Simulation summary

With rev-vdW-DF2, we obtain for BN (No. 42) a longest distance from N to its first shell of neighbours of 1.450 Å.
With r2SCAN meta-GGA, we obtain for Ti2TaNbRu4 (No. 123) (uniaxial [110] strain of -2%) a theoretical band gap of 0.0 eV.
Calculations on WMo2ReS8 (No. 187) with revPBE yield a density of states within about 0.4 eV of the Fermi level of 0.252 states/eV per atom.
Calculations on a freestanding sheet of Sn3PbS2Se2 (+1.5% in-plane biaxial strain) with DFT (PBE) (remark: doubtful) yield an ionization potential of 4.6 eV.
With PBE+D3(BJ), we obtain for HgBiO2 (No. 166) an energy of formation of -0.6 eV per atom.
Calculations on NbHg (No. 51) (at the lattice parameters of NbRh) with TPSS yield a density of states within about 0.2 eV of the Fermi level of 0.739 states/eV per atom and a mean Fermi velocity of 3.688 10⁵ m/s.
Calculations on CrPS4 (No. 12) with rev-vdW-DF2 yield a largest spin moment on one atom of 2.773 μB. As measured, it has an ordered moment of 2.8 μB (for Cr, give or take 0.1, at 3 K, by neutron diffraction, on a powder).
With PET-OMat-S (machine-learned potential), we obtain for In2BSb3 (I-4m2) a shear modulus (Hill average) of 22.93 GPa, a Young's modulus (Hill average) of 59.57 GPa, an elastic constant C11 of 77.44 GPa, an elastic constant C12 of 29.77 GPa, an elastic constant C13 of 37.61 GPa and an elastic constant C33 of 80.95 GPa.
With HSE06 hybrid DFT, we obtain for BaSrTi2O6 (No. 8) a theoretical smallest direct gap of 3.877 eV. In experiments on BaSrTi2O6 (alloy, Pm-3m), the smallest direct gap is 3.96 eV (film, optical transmittance).
With DFT (PBE), we obtain for Mg4CdSnO6 (No. 164) a mean electron mass of 0.90 electron masses.
With MACE-MPA-0 (machine-learned potential), we obtain for CaLa2HfZn4 (No. 166) (uniaxial [0001] strain of -1%) an energy relative to the unstrained cell of 0.589 meV/atom and a uniaxial stress, positive in tension of -0.813 GPa.
With r2SCAN meta-GGA, we obtain for LaGdRu6Sn4 (P6/mmm) a net moment of 0.8 μB per atom.
Calculations on TiCo6Pb3Si3 (P3m1) with RPBE (remark: doubtful: it includes the strain energy of another functional's geometry) yield an energy of formation of 0.2 eV per atom.
With r2SCAN meta-GGA, we obtain for Ag2PbGeTe4 (No. 40) (-1.6% (001) biaxial strain) a hole mass (harmonic mean over directions) of 0.236 m_e, an energy relative to the unstrained cell of 2.608 meV/atom and a mean in-plane stress, positive in tension of -0.787 GPa.
With MACE-MPA-0 (machine-learned potential), we obtain for RhCo2 (No. 187) (uniaxial [0001] strain of -2%) a volume of 12 Å³ per atom.
With SCAN, we obtain for AuInSe2 (No. 140) (remark: doubtful: it includes the strain energy of another functional's geometry) an energy of formation of 0.0 eV per atom.
With HSEsol, we obtain for ScAlN2 (R-3m) a theoretical smallest direct gap of 3.875 eV.
Calculations on PbAl2SnO6 (No. 123) with MACE-MPA-0 (machine-learned potential) yield a shear modulus (Hill average) of 50.91 GPa, a Young's modulus (Hill average) of 138.6 GPa, an elastic constant C11 of 211.8 GPa, an elastic constant C12 of 163.9 GPa, an elastic constant C13 of 123.8 GPa and an elastic constant C33 of 256.8 GPa.
With BLYP, we obtain for Ta2O5 (No. 59) (at the lattice parameters of V2O5) (remark: doubtful: it relaxed to a cell whose proportions differ from the given one's by over 8%) a theoretical smallest direct gap of 2.864 eV. As measured, unstrained Ta2O5 (Amm2) has a band gap of 4.0 eV (powder, diffuse reflectance).
Calculations on LiInTe2 (No. 140) with r2SCAN meta-GGA yield a lowest optical phonon at the zone centre (negative if imaginary) of -129.0 cm⁻¹.
With EAM (force field), we obtain for Fe2CoNi (No. 47) (+2% (001) biaxial strain, out-of-plane dimension fixed) an energy relative to the unstrained cell of 9.041 meV/atom and a mean in-plane stress, positive in tension of 6.077 GPa.
Calculations on Mn2FePd3 (No. 65) (shear strain of +5.4% between the [100] and [001] directions) with DFT-LDA yield a theoretical band gap of 0.0 eV.
Calculations on MgGa2GeN4 (I-4) (+3% biaxial strain in the (110) plane) with PBE0@PBE yield a theoretical band gap of 3.3 eV.
With DFT-LDA, we obtain for GeSi7 (No. 215) a theoretical band gap of 0.3 eV.